Benchmark for NaC6O2Br4 (P21/c)

Volume. Calculations give 17.48 Å³/atom with r²SCAN+rVV10. Measurements give 17.77 Å³/atom (100 K, diffraction).